First-principles data

## SnO, 2D sheet, +4% in-plane uniaxial strain perpendicular to the shortest lattice vector
rSCAN results
remark: doubtful: it relaxed to a cell whose proportions differ from the given one's by over 8%
direction-averaged hole mass mh (harmonic mean): 1.079 m_e
strain energy Es: -0.232 meV per atom
σ2D (uniaxial, tensile positive): 0.046 N/m

## rock-salt BaSe, +3.6% uniaxial deformation along [111]
PBEsol results
static εr: 14
experiment: unstrained BaSe (Fm-3m): static permittivity 10.7